DFT (PBEsol) run on CeSnGe (space group Cmcm) (remark: the magnetic order is undecided) finished: net magnetic moment = 0.09 μB/atom
r2SCAN meta-GGA run on BaPbZr2O6 (space group R3, rhombohedral) finished: net magnetic moment = 0.00 μB/atom
r2SCAN+rVV10 run on Mo3Sb5Te2 (space group I4/mmm) finished: net magnetic moment = 0.00 μB/atom
r2SCAN+U run on ZnFe2(AsO3)2(OH)2 (space group C2/m, monoclinic) finished: net magnetic moment = 0.00 μB/atom
r2SCAN0 run on MgAl15Hf7O36(PO4) (space group Pm) finished: net magnetic moment = 0.00 μB/atom
r2SCANh run on Ba2Ta15O32 (space group R-3, rhombohedral) finished: net magnetic moment = 0.02 μB/atom
r2SCAN+rVV10 run on PdPtS2 (space group P42/m, tetragonal) finished: net magnetic moment = 0.00 μB/atom
r2SCAN meta-GGA run on HfReN3 (space group Cmcm, orthorhombic) finished: net magnetic moment = 0.00 μB/atom
r2SCAN meta-GGA run on calcium zinc oxysulfide (space group P63mc, hexagonal) finished: net magnetic moment = 0.00 μB/atom
r2SCAN meta-GGA run on HfTi2Al2N2 (space group P-3m1, trigonal) finished: net magnetic moment = 0.00 μB/atom
r2SCAN meta-GGA run on SrIrO3 (space group Cmmm, orthorhombic) finished: net magnetic moment = 0.01 μB/atom
r2SCAN meta-GGA run on TaIrAu (space group Pnma, orthorhombic) finished: net magnetic moment = 0.00 μB/atom
r2SCAN+rVV10 run on Cs12Ag5CuGeTa5Te5S19 (space group P1) finished: net magnetic moment = 0.00 μB/atom
r2SCAN+rVV10 run on Sr3GaN3 (space group P21/c, monoclinic) finished: net magnetic moment = 0.00 μB/atom
r2SCAN meta-GGA run on Hf (space group P4132) finished: net magnetic moment = 0.00 μB/atom
r2SCAN meta-GGA run on Li2La8Si6O24(O2) (space group P3, trigonal) finished: net magnetic moment = 0.00 μB/atom
revTPSS run on TiTaC2 (space group I41/amd, tetragonal) finished: net magnetic moment = 0.00 μB/atom
r2SCAN+rVV10 run on tantalum disulphide (space group P-62c, hexagonal) (remark: the magnetic order is undecided) finished: net magnetic moment = 0.00 μB/atom
DFT (PBEsol) run on strontium sulphate (space group Ia-3d, cubic) finished: net magnetic moment = 0.00 μB/atom
r2SCAN meta-GGA run on SrNdON (space group P4/nmm, tetragonal) (remark: 4f moments left out) finished: net magnetic moment = 0.00 μB/atom
DFT (PBEsol) run on TiW2Al (space group Fm-3m) finished: net magnetic moment = 0.00 μB/atom
r2SCAN+D4 run on Bi2OSe2 (space group P4/nmm) finished: net magnetic moment = 0.00 μB/atom
r2SCAN+rVV10 run on BaMgSbCl (space group R-3m, rhombohedral) finished: net magnetic moment = 0.00 μB/atom
HSE06 hybrid DFT run on CsGaSe2-mC64 (space group C2/c, monoclinic) finished: net magnetic moment = 0.00 μB/atom
r2SCAN meta-GGA run on In2Hf8N9 (space group R-3m, rhombohedral) finished: net magnetic moment = 0.00 μB/atom
r2SCAN meta-GGA run on 6H-barium ruthenium trioxide finished: net magnetic moment = 0.40 μB/atom; vs measured: BaRuO3 (3C cubic perovskite, Pm-3m): saturation moment per atom 0.16 μB
r2SCAN meta-GGA run on Hf6Ge7Se7 (space group Amm2) finished: net magnetic moment = 0.00 μB/atom
DFT (PBEsol) run on Pd3Pb (space group Pm-3m, cubic) finished: net magnetic moment = 0.00 μB/atom
r2SCAN meta-GGA run on TiV3O4 (space group P-4m2, tetragonal) (remark: the magnetic order is undecided) finished: net magnetic moment = 0.00 μB/atom
r2SCAN meta-GGA run on SmNi4Si (space group Cmmm) (remark: 4f moments left out) finished: net magnetic moment = 0.00 μB/atom
r2SCAN meta-GGA run on cubic perovskite YRh3B (remark: the magnetic order is undecided) finished: net magnetic moment = 0.11 μB/atom
HSE06 hybrid DFT run on B1 barium monotelluride finished: net magnetic moment = 0.00 μB/atom